LaMg12 (space group I4/mmm) by isotropic Eliashberg theory in r2SCAN -> superconducting temperature by isotropic Eliashberg theory in r2SCAN 0.0 K
Pb3Tm5Ge (space group C2/m) by isotropic Eliashberg theory in r2SCAN -> superconducting temperature by isotropic Eliashberg theory in r2SCAN 0.0 K
CdPt5Ra4 (space group C2/m) by isotropic Eliashberg theory in r2SCAN -> superconducting temperature by isotropic Eliashberg theory in r2SCAN 0.0 K
CdPt4PdRa4 (space group C2/m) by isotropic Eliashberg theory in r2SCAN -> superconducting temperature by isotropic Eliashberg theory in r2SCAN 0.0 K
TiNb2C3 (space group P-3m1) by isotropic Eliashberg theory in r2SCAN -> superconducting temperature by isotropic Eliashberg theory in r2SCAN 9.3 K
Hf3ZrC4 (space group Pm-3m) by isotropic Eliashberg theory in r2SCAN -> superconducting temperature by isotropic Eliashberg theory in r2SCAN 0.0 K
Ti2NbC3 (space group P-3m1) by isotropic Eliashberg theory in r2SCAN -> superconducting temperature by isotropic Eliashberg theory in r2SCAN 2.8 K
SiC2 (space group P42/mmc) by isotropic Eliashberg theory in r2SCAN -> superconducting temperature by isotropic Eliashberg theory in r2SCAN 0.0 K
RuLiP (space group P4/nmm) by isotropic Eliashberg theory in r2SCAN -> superconducting temperature by isotropic Eliashberg theory in r2SCAN 0.0 K
Cu2Te2Se (space group P-1) by isotropic Eliashberg theory in r2SCAN -> superconducting temperature by isotropic Eliashberg theory in r2SCAN 0.1 K
PdTe2 (space group Pnnm) by isotropic Eliashberg theory in r2SCAN -> superconducting temperature by isotropic Eliashberg theory in r2SCAN 1.3 K; vs experimental value: PdTe2 (C6, P-3m1): superconducting temperature 1.69 K
BiSn3Hg4Ra8 (space group P4/mmm) by isotropic Eliashberg theory in r2SCAN -> superconducting temperature by isotropic Eliashberg theory in r2SCAN 0.7 K
MoLuC2 (space group P6_3/mmc) by isotropic Eliashberg theory in r2SCAN -> superconducting temperature by isotropic Eliashberg theory in r2SCAN 22.7 K
InNb2Hf2 (space group P4/nmm) by isotropic Eliashberg theory in r2SCAN -> superconducting temperature by isotropic Eliashberg theory in r2SCAN 8.6 K
Mo3Zr3GeC5 (space group R3m) by isotropic Eliashberg theory in r2SCAN -> superconducting temperature by isotropic Eliashberg theory in r2SCAN 22.5 K
AuBa (space group Cmcm) by isotropic Eliashberg theory in r2SCAN -> superconducting temperature by isotropic Eliashberg theory in r2SCAN 0.1 K
Tc2Sc (space group I4/mmm) by isotropic Eliashberg theory in r2SCAN -> superconducting temperature by isotropic Eliashberg theory in r2SCAN 0.0 K; vs experimental value: Tc2Sc (P63/mmc): superconducting temperature 10.9 K
La2CaSi2S2 (space group R-3m) by isotropic Eliashberg theory in r2SCAN -> superconducting temperature by isotropic Eliashberg theory in r2SCAN 1.1 K
AlNb6Ti (space group R-3m) by isotropic Eliashberg theory in r2SCAN -> superconducting temperature by isotropic Eliashberg theory in r2SCAN 10.9 K
Bi2La (space group Cmce) by isotropic Eliashberg theory in r2SCAN -> superconducting temperature by isotropic Eliashberg theory in r2SCAN 0.0 K
In2Nb11HfSb2 (space group Fmm2) by isotropic Eliashberg theory in r2SCAN -> superconducting temperature by isotropic Eliashberg theory in r2SCAN 20.9 K
Ti2GaN (space group P63/mmc) by isotropic Eliashberg theory in r2SCAN -> superconducting temperature by isotropic Eliashberg theory in r2SCAN 0.0 K
ThTbSe2 (space group R-3m) by isotropic Eliashberg theory in r2SCAN -> superconducting temperature by isotropic Eliashberg theory in r2SCAN 3.1 K